DFT results

We ran DFT (r2SCAN) on SrCaMgS$_3$ (space group C2/c) (on the lattice of SrCaMgSe3) (remark: without LO-TO splitting) and found that its highest phonon wavenumber at q = 0 (without LO–TO splitting) is 257 1/cm.
We ran MACE-MPA-0 (machine-learned potential) on HfRuNiSi$_2$ (space group I$\bar{4}$m2) (remark: without LO-TO splitting) and found that its highest phonon wavenumber at q = 0 (without LO–TO splitting) is 476 1/cm.
We ran PET-OMat-S (machine-learned potential) on epsilon-FeSi-type nickel monosilicide (-1.2% uniaxial strain along [111]) (remark: without LO-TO splitting) and found that its highest phonon wavenumber at q = 0 (without LO–TO splitting) is 376 1/cm. In experiments on NiSi (Pnma), the highest zone-centre phonon is 398 cm⁻¹ (film, Raman scattering at room temperature).
When HfPdCuIn (space group F-43m) (+3% biaxial strain in the (110) plane) is calculated with DFT (r2SCAN) (remark: without LO-TO splitting), the highest phonon wavenumber at q = 0 (without LO–TO splitting) is 167 1/cm.
When Cu$_2$CdSiSSe$_3$ (space group Cm) is calculated with DFT (LDA) (remark: without LO-TO splitting), the highest phonon wavenumber at q = 0 (without LO–TO splitting) is 464 1/cm.
We ran DFT (PBEsol) on K$_3$NaN$_4$Cl$_2$ (space group Cm) (remark: without LO-TO splitting) and found that its highest phonon wavenumber at q = 0 (without LO–TO splitting) is 1892 1/cm.
When La$_2$Ge$_2$Te (space group R$\bar{3}$m) is calculated with DFT (LDA) (remark: without LO-TO splitting), the highest phonon wavenumber at q = 0 (without LO–TO splitting) is 168 1/cm.
We ran DFT (PBEsol) on Co$_7$Al (space group Fm$\bar{3}$m) (-0.75% uniaxial strain along [001]) (remark: without LO-TO splitting) and found that its highest phonon wavenumber at q = 0 (without LO–TO splitting) is 389 1/cm.
When Ag$_2$Pd$_3$Zn (space group P4/mmm) is calculated with DFT (r2SCAN) (remark: without LO-TO splitting), the highest phonon wavenumber at q = 0 (without LO–TO splitting) is 217 1/cm.
We ran DFT (PBEsol) on Ca$_6$ZrO$_8$ (space group Fm$\bar{3}$m) (remark: without LO-TO splitting) and found that its highest phonon wavenumber at q = 0 (without LO–TO splitting) is 598 1/cm.
We ran hybrid DFT (HSE06) on Ga$_3$Al$_2$BN$_6$ (space group P3m1) (remark: without LO-TO splitting) and found that its highest phonon wavenumber at q = 0 (without LO–TO splitting) is 1158 1/cm.
We ran DFT (PBEsol) on Rh2O3(II)-type indium oxide (+0.75% uniaxial strain along [010]) (remark: without LO-TO splitting) and found that its highest phonon wavenumber at q = 0 (without LO–TO splitting) is 596 1/cm. Experiment gives unstrained In2O3 (cubic bixbyite, Ia-3) a highest zone-centre phonon of 636.2 cm⁻¹ (single crystal, 10 K, Raman spectroscopy).